Computed values

vdW-DF-cx predicts that VPtS2Te2 (P2/m) has a volume of 22 Å³/atom.
MACE-MPA-0 (machine-learned potential) predicts that RuNiPtAl (F-43m) has a volume of 14 Å³/atom.
r2SCAN predicts that ordered MgSi0.5Ge0.5PAs (P1) (P1 atomic arrangement with 58% mixed pairs) has a volume of 23 Å³/atom.
CHGNet 0.3.0 (machine-learned potential) gives Sr2NiWO6 (I4/m) (-2% uniaxial strain along [001]) a volume of 13 Å³/atom. As measured, unstrained Sr2NiWO6 (I4/m) has a volume of 12.22 Å³/atom (diffraction).
HSE06 gives RhCo3Ni2Ga6 (I4/mmm) (remark: doubtful) a volume of 13 Å³/atom.
PBEsol predicts that MgSnBi2 (Pmmn) has a volume of 28 Å³/atom.
HSE06 gives Ta2O5 (C2/m) (at 12 GPa) a volume of 13 Å³/atom. Experimentally, Ta2O5 (Pmmm) at ambient pressure has a volume of 12.73 Å³/atom (diffraction).
BLYP gives ZnSnBr6 (R-3) a volume of 32 Å³/atom.
r2SCAN-L predicts that B2PAs (R3m) has a volume of 13 Å³/atom.
PET-OMat-S (machine-learned potential) gives ordered Sn2CdSe1.5Te1.5 (P2/m) (2 GPa) a volume of 28 Å³/atom.
PBEsol predicts that Sn5SSe4 (C2/m) has a volume of 26 Å³/atom.
SevenNet-0 (machine-learned potential) predicts that In2Ga5As5Sb2 (R3m) (at 1 GPa) has a volume of 27 Å³/atom.